First-principles data

With GGA-PBEsol, we obtain for tetragonal Ta₃NbSn₈ in P422 a ΔH_f of -0.09 eV per atom.
Calculations on a neutral Sr vacancy in SrFe2P4 in I4/mmm (28-atom cell) with N12 yield a density of states within about 0.4 eV of the Fermi energy of 0.576 states/eV per atom.
Calculations on Bi replacing Te (Bi_Te) (3-fold site) in trigonal Cr₄VTe₈ in P-3m1 (1-in-16 replacement) with PET-OMat-S (machine-learned potential) yield a substitution energy of 1.40 eV.
Calculations on trigonal scandium(III) selenide in P-3m1 with r2SCAN+D3(BJ) yield a ΔH_f of -1.92 eV per atom.
With HSE, we obtain for Cl substituting for Se (site 4 of 6) in CaAsSe3 in P1 (1 in 18) (remark: doubtful: the cell, or its vacuum, may be too small for this result) a substitution energy of -0.44 eV.
Calculations on tetragonal TiNb₂Si₂ (100) in P4/mbm (t_film = 10.0 Å) with PET-MAD-S 1.6 (machine-learned potential) yield a surface energy of 2.88 J/m2.
With MS-B86bl, we obtain for a freestanding sheet of rhombohedral NbSeTe in R3m (1-layer) a density of states within about 0.2 eV of the Fermi energy of 0.979 states/eV per atom.
Calculations on a (101) thin film of RhAuIn₄ (thickness ≈ 7 Å, indexed as {111} in the underlying cubic cell, Tl substituted for the outermost In) with DFT-LDA yield a WF of 4.12 eV.
Calculations on Pb replacing Al (Pb_Al) in orthorhombic LuAP in Imma (1-in-8 replacement) with BEEF-vdW (remark: doubtful: it includes the strain energy of another functional's geometry) yield a substitution energy of 9.06 eV.
Calculations on orthorhombic La₃RhAu (110) in Cmcm (t_film = 11.7 Å) with BEEF-vdW (remark: doubtful: it includes the strain energy of another functional's geometry) yield a surface energy of 0.87 J/m2.
Calculations on orthorhombic cesium metavanadate in Pbcm with r²SCAN yield a unit-cell parameter a of 5.463 angstrom, a unit cell dimension b of 12.29 angstrom, a c-axis lattice parameter of 5.785 angstrom, a crystal density of 3.966 g/cm³, a ⟨d_NN⟩ of 1.970 angstrom and a shortest nearest-neighbor distance of 1.643 angstrom. In the lab, it shows a = 5.393, b = 12.249, c = 5.786 Å (diffraction, on the paper's own axes).
Calculations on Fe8Al2Si in C2/m with GGA-PBEsol yield an atomic volume of 10.9 A^3/atom.